With r2SCAN+rVV10, we obtain for ordered GaSb0.5As1.5 (P-3m1) an average volume per atom of 20.4 Å³/atom.
With r²SCAN, we obtain for WCo5Ir2B2 (C2/m) an average volume per atom of 10.9 Å³/atom.
Measurements on Mn3Si (Fm-3m) find a band gap of 0 eV (a metal, no gap). Calculations on Mn3Si (Pm-3n) (double counting: fixed, bands: r2scan, kelvin: 600) with r2SCAN+DMFT at 600 K with a fixed double counting, paramagnetic yield a band gap of the paramagnetic state from DMFT of 0.0 eV, a DMFT persistent local moment of 1.37 μ_B and a largest instantaneous local magnetic moment along one axis from DMFT of 2.40 μ_B.
Calculations on Mo4CrO15 (P1) with r2SCAN+rVV10 yield a density ρ of 4.31 g/cm³ and a cohesive energy E_c of 5.50 eV/atom.
Calculations on ordered ZnSe0.875S0.125 (F-43m) (carriers: both) with HSE yield a HSE06 minimum direct VB1–VB2 splitting near the VBM of 0.00 eV.
With r²SCAN, we obtain for a (110)-oriented MoMg3N4 surface (Fmm2) a surface energy per unit area of 1.74 J/m².
Calculations on Sn4C (P2_1/m) with r²SCAN yield a density ρ of 5.27 g/cm³, a formation energy ΔE_cp relative to the most competing phases of 64 meV/atom, a cohesive energy E_c of 4.07 eV/atom and a density of states at the Fermi level of 0.09 per eV per atom.
Calculations on Ta2SbO7 (R-3) with r2SCAN+rVV10 (remark: the magnetic order is undecided) yield a maximum atomic magnetic moment μ_max of 0.13 μ_B, a J_s of 0.08 T, an absolute value of the spin polarization at E_F of 3 % and a magnetic energy difference ΔE = E_other − E_FM (lowest-energy other order) of 2 meV per magnetic atom.